DFT results

Li<sub>2</sub>TaNbO<sub>6</sub> (space group R-3, no. 148), +1.2% isotropic strain within the (0001) plane
functional: PBE
calculated E<sub>g</sub> (direct): 2.892 eV

Li6O2ClBr (space group P4/mmm), +1% biaxial strain in the (001) plane
functional: HSE06@PBE
calculated E<sub>g</sub> (direct): 6.164 eV

ordered W<sub>0.5</sub>Mo<sub>0.5</sub>Te<sub>2</sub> (space group P-6m2, no. 187)
functional: GW (G0W0@PBE)
calculated E<sub>g</sub> (direct): 1.299 eV

BaPCl (space group Cc, no. 9)
functional: PBE
calculated E<sub>g</sub> (direct): 0.808 eV

GeBr<sub>4</sub> (space group P-43m, no. 215), +1.5% isotropic strain within the (001) plane
functional: rev-vdW-DF2
calculated E<sub>g</sub> (direct): 2.009 eV

GeSi3 (space group P3m1), +2.4% biaxial strain in the (0001) plane
functional: GW (G0W0@PBE)
calculated E<sub>g</sub> (direct): 0.738 eV

delafossite YCuO<sub>2</sub> (space group R-3m, no. 166), uniaxial strain ε = -0.5% along [0001]
functional: PBE0
calculated E<sub>g</sub> (direct): 4.984 eV

GaAs, lattice fixed to that of GaP
functional: B3PW91
calculated E<sub>g</sub> (direct): 2.246 eV
experiment: unstrained GaAs (F-43m): band gap = 1.43 eV (bulk)

β-InSe
functional: PBE+D3(BJ)
calculated E<sub>g</sub> (direct): 0.367 eV
experiment: band gap = 1.27 eV (300 K, optical absorption)

BN, two-dimensional structure, in-plane ε<sub>xx</sub> = ε<sub>yy</sub> = +3%
functional: HSE06
calculated E<sub>g</sub> (direct): 5.856 eV

CaPbTi<sub>2</sub>O<sub>6</sub> (space group Pmm2, no. 25)
functional: HSE06
calculated E<sub>g</sub> (direct): 4.115 eV

ordered Sc<sub>0.5</sub>In<sub>0.5</sub>N (space group R-3m, no. 166)
functional: PBEsol
calculated E<sub>g</sub> (direct): 1.466 eV